Calculated properties

| compound | space group | system | method | remark | atomic volume [A^3/atom] | measured |
|---|---|---|---|---|---|---|
| barium carbonate (BaCO₃) | No. 155 | - | PET-OMat-S (machine-learned potential) | - | 17.6 | BaCO3 (Pnma): volume = 15.22 Å³/atom (diffraction) |
| InSn | P4/mmm | -1% uniaxial strain along [100] | optPBE-vdW | doubtful: the k-mesh, or the interpolation on it, may be too coarse | 28.4 | - |
| ordered MgS₀.₅Te₀.₅ | No. 156 | - | PBEsol+D3 | - | 27.4 | - |
| Hf₂SnSe₆ | No. 164 | +1% biaxial strain in the (0001) plane | PET-MAD-S 1.6+D3(BJ) (machine-learned potential) | - | 26.0 | - |
| orthorhombic perovskite barium metaplumbate | - | - | MACE-MPA-0 (machine-learned potential) | - | 16.4 | volume = 15.44 Å³/atom (diffraction) |
| Na3As-type lithium phosphide | - | - | MACE-MPA-0 (machine-learned potential) | - | 14.8 | volume = 14.63 Å³/atom (167 K, diffraction) |
| CsCdSb | No. 129 | - | PBEsol | - | 35.3 | - |
| TaMoRuPt | No. 47 | - | PBEsol | - | 15.1 | - |
| InGa₆P₇ | No. 119 | - | PET-MAD-S 1.6 (machine-learned potential) | - | 21.0 | - |
| antiperovskite Ba3SnO | Pm-3m | - | PBEsol | - | 31.3 | volume = 32.34 Å³/atom (diffraction) |
| Cs₂SrCdCl₆ | No. 225 | +0.8% biaxial strain in the (110) plane | r2SCAN+D4 | - | 32.4 | - |
| BaSrAu4Ag2Zn4 | C2/m | at 3 GPa | HSE06 | - | 20.9 | - |
| CuGa₃As₂Se₂ | No. 115 | - | PET-OMat-S (machine-learned potential) | - | 23.2 | - |
| Ni₂CuAl | No. 119 | - | BLYP | - | 12.3 | - |
| W₂MoNi | No. 123 | - | r2SCAN | - | 14.5 | - |
| La₄O | No. 221 | - | PBEsol | - | 26.5 | - |